Simulation summary

ordered Ga0.5Al0.5As0.5P0.5 (Pm, #6), -4.5% [010] uniaxial strain, lateral dimensions fixed by HSE06@PBE -> calculated band gap 1.4 eV
NbTaO5 (Pm, #6) by r2SCAN -> calculated band gap 2.2 eV
ordered Cd0.5Zn0.5S0.5Se0.5 (P3m1, #156), (0001)-plane biaxial strain: -2.4% by PBE+D3(BJ) -> calculated band gap 1.1 eV [expt.: Cd0.5Zn0.5S0.5Se0.5 (wurtzite, P63mc): band gap 2.45 eV (film, 300 K, optical transmission)]
Zn3Cd2MgO6 (Cm, #8), 5 GPa by r2SCAN -> calculated band gap 1.0 eV
VTiGe2 (Pmm2, #25), [001], [010] shear strain component = +0.75% by PBEsol -> calculated band gap 0.0 eV
ordered In0.5Al0.25Ga0.25N (Cm, #8), (100)-plane biaxial strain: +0.5% by HSE06@PBE -> calculated band gap 1.8 eV
AlScMgO4 (R3m, #160), 8 GPa by PBEsol -> calculated band gap 4.5 eV
Sn2NbS6 (P-3m1, #164), 6 GPa by rVV10 -> calculated band gap 0.0 eV
ordered Ti1.5Zr0.5NbN3 (P3m1, #156), 12 GPa by WC -> calculated band gap 0.0 eV
tetragonal bismuthyl bromide by HSE06@PBE -> calculated band gap 3.1 eV [expt.: band gap 2.75 eV (indirect)]
HfO2 (Pca21) by HSE06@PBE -> calculated band gap 6.3 eV [expt.: HfO2 (phase not stated): band gap 5.8 eV (approximate value)]
MoN (molybdenum mononitride) (P63/mmc, #194), +1.6% biaxial strain parallel to (0001), zero out-of-plane strain by PBEsol -> calculated band gap 0.0 eV [expt.: unstrained MoN (hexagonal, ordered, P63mc): band gap 0 eV (a metal, no gap)]